Calculated properties

1. CoIn2Ni9 (space group P4/mmm): GGA-PBEsol mean density of states in a window of roughly ±0.4 eV centred on E_F 1.154 states/eV per atom, degree of spin polarisation around E_F -41.92 %, highest spin moment of any atom 1.825 Bohr magnetons
2. Cs2NaRhF6 (space group Fm-3m): HSE CBM effective mass 1.73 mₑ
3. Li2ZnSnS4 (space group P-42c): SOGGA11-X calculated band gap 5.14 eV [experiment: Li2ZnSnS4 (Pc): band gap 2.87 eV (powder, diffuse reflectance)]
4. inverse spinel dimagnesium titanate (space group Imma), -3% biaxial strain in the (010) plane: MACE-MPA-0 (machine-learned potential) average volume per atom 10.6 Å³ per atom
5. NbRh (space group P4/mmm): optB88-vdW mean density of states in a window of roughly ±0.2 eV centred on E_F 0.861 states/eV per atom, mean carrier speed at the Fermi energy 5.950 10⁵ m/s
6. Au3PdIn2 (space group P3m1): LDA mean density of states in a window of roughly ±0.2 eV centred on E_F 0.317 states/eV per atom
7. Co5Al2In (space group Cmmm): PET-OMat-S (machine-learned potential) isotropic shear modulus μ (Hill approximation) 64.98 GPa, Hill Young's modulus E_H 171.4 GPa, ν (Hill average) 0.319, isotropic aggregate V_P 5.636 km s⁻¹, shear sound speed (polycrystalline) 2.904 km s⁻¹, θ_D from the mean sound velocity 417.3 K
8. CoCu11 (space group C2/m), +3% biaxial strain in the (010) plane: MEAM (force field) total energy per atom referenced to zero strain 15.94 meV/atom, avg. in-plane stress (+ = tension) 7.003 GPa
9. MgAl2P2 (space group P6_3/mmc), on the lattice of MgIn2P2: GGA-PBEsol K_0 37 GPa
10. C2H8N2 (space group P2_1/c): rVV10 CBM effective mass 0.62 mₑ
11. Ba6SnO8 (space group Fm-3m): HSE calculated lowest direct band-gap energy E_dir 2.905 eV, isotropic shear modulus μ (Hill approximation) 38.88 GPa, Hill Young's modulus E_H 100.3 GPa, elastic constant C12 52.19 GPa, elastic constant C44 37.69 GPa, ν (Hill average) 0.289
12. Ba4AgAu2Bi (space group R3m), R3m order with 25% unlike pairs: PET-OMat-S (machine-learned potential) average volume per atom 35.8 Å³ per atom